DFT results

compound; symmetry; case; theory; remark; result; measured
TiSiO4; Cmmm, orthorhombic; at 5 GPa; DFT (PBEsol); -; computed smallest direct gap 1.045 eV; -
Ge7Sn; Pmn21; -; PET-OMAD-S (machine-learned potential); -; elastic Debye temperature 286.4 K; -
cubic SnK2Br6; -; -; DFT (PBEsol); -; volume 32.4 Å³/atom; -
InAsO4; P3121, trigonal; -; DFT (PBEsol); -; "density 4.661 g/cm³; mean distance to the nearest neighbour 1.768 Å; lattice constant a 5.073 Å; lattice constant c 12.17 Å; mean distance from the In site to its 4 nearest neighbours 2.057 Å"; -
open-framework Si (Si24); -; -; DFT-LDA; -; computed band gap 0.41 eV; band gap = 1.3 eV (Si24, orthorhombic, direct, approximate value)
Bi2O2Se; I4/mmm, tetragonal; -0.8% biaxial strain in the (001) plane; GLLB-SC; -; computed smallest direct gap 2.521 eV; -
Ga2ZnS4; R-3m, rhombohedral; -; vdW-DF2; -; computed band gap 1.10 eV; -
Na2BaS2; P-3m1, trigonal; -; DFT (PBEsol); -; "hole mass (harmonic mean over directions) 0.918 m_e; shear modulus (Hill average) 21.46 GPa; Young's modulus (Hill average) 53.95 GPa; elastic constant C11 64.74 GPa; elastic constant C12 22.37 GPa"; -
NiPtFe2; Pmmm, orthorhombic; +1.5% biaxial strain in the (010) plane; DFT-LDA; -; "density of states within about 0.2 eV of the Fermi level 0.685 states/eV per atom; mean Fermi velocity 3.775 10⁵ m/s; spin polarisation near the Fermi level -47.26 %; largest spin moment on one atom 2.646 μB"; -
Al6AsP2Sb3; Cm, monoclinic; +1.6% uniaxial strain along [001]; rSCAN; doubtful: it includes the strain energy of another functional's geometry; energy relative to the unstrained cell 3.984 meV/atom; -
W2GeSi3; Amm2; -2.25% biaxial strain in the (001) plane, other dimensions held; DFT-LDA; -; computed band gap 0.00 eV; -
MgAg2Sc; Fm-3m, cubic; -2.4% biaxial strain in the (110) plane; DFT (PBE); -; "density of states within about 0.2 eV of the Fermi level 0.708 states/eV per atom; mean Fermi velocity 4.852 10⁵ m/s; energy relative to the unstrained cell 11.38 meV/atom; mean in-plane stress, positive in tension -4.165 GPa"; -
Hf2TiO6; Immm; -; r2SCAN meta-GGA; -; computed smallest direct gap 2.061 eV; -
TaSbO5; Cmmm, orthorhombic; -; PBE0@PBE; -; computed band gap 2.62 eV; -
Hf3Nb3Al6C10; P-3m1; -; SevenNet-l3i5 (machine-learned potential); -; volume 11.7 Å³/atom; -
Al3InSb4; Pmm2, orthorhombic; on the lattice of GaAl3Sb4; DFT-LDA; -; density of states within about 0.2 eV of the Fermi level 0.578 states/eV per atom; -
MgHg5S3Se3; P3m1; -; r2SCAN meta-GGA; -; "density 6.904 g/cm³; mean distance to the nearest neighbour 2.579 Å; lattice constant a 4.256 Å; lattice constant c 20.86 Å; mean distance from the Hg site to its 4 nearest neighbours 2.623 Å"; -
2H-WS2; P63/mmc, hexagonal; -; HSE06@PBE; -; computed smallest direct gap 2.264 eV; smallest direct gap = 2.0 eV (300 K, A exciton transition energy, exciton binding not added)
NaF; Fm-3m; on the lattice of AgF; r2SCAN meta-GGA; -; computed band gap 6.27 eV; unstrained NaF (NaCl structure, Fm-3m): band gap = 11.6 eV
CuSbC2O6; R-3, rhombohedral; -; SevenNet-0 (machine-learned potential); without LO-TO splitting; highest zone-center phonon frequency 1330 cm-1; -
Sn3La5; P63/mcm, hexagonal; -; DFT (PBE); -; volume 34.5 Å³/atom; -
Ti2CaBaO6; Amm2, orthorhombic; -; DFT (PBE); doubtful; hole mass (harmonic mean over directions) 1.301 m_e; -
CuInRb2Cl6; Fm-3m, cubic; +2.4% biaxial strain in the (001) plane; PET-OMAD-S (machine-learned potential); -; volume 25.5 Å³/atom; -
AuCoC4; R-3m, rhombohedral; -; DFT (PBEsol); -; formation energy 2.09 eV/atom; -
Mo2ZrHfC4; C2/m, monoclinic; -; DFT (PBEsol); -; "shortest distance from Mo to its first shell of neighbours 2.178 Å; longest distance from Mo to its first shell of neighbours 2.215 Å"; -
Mo4SSe7; P3m1, trigonal; -; DFT-LDA; -; hole mass (harmonic mean over directions) 1.007 m_e; -
HgGaSeTe; C2; -; DFT (PBE); -; formation energy -0.19 eV/atom; -
ReMo3S8; Pmm2, orthorhombic; -; PBE+D3(BJ); -; density of states within about 0.4 eV of the Fermi level 0.242 states/eV per atom; -
ZrSSe; P3m1, trigonal; -; PBE+D3(BJ); -; formation energy -1.50 eV/atom; -
IrPtGeSi; P21/m; -3% uniaxial strain along [010]; MACE-MPA-0 (machine-learned potential); -; "energy relative to the unstrained cell 5.793 meV/atom; uniaxial stress, positive in tension -3.963 GPa"; -
BiSbTe3; R3m, rhombohedral; -; DFT-LDA; -; bulk modulus 42 GPa; -
L12 FePt3; Pm-3m; -; r2SCAN meta-GGA; not the ground state; net magnetic moment 1.21 μB/atom; Fe0.25Pt0.75 (alloy, Fm-3m): saturation moment per atom = 0.94 μB (4.2 K, magnetization)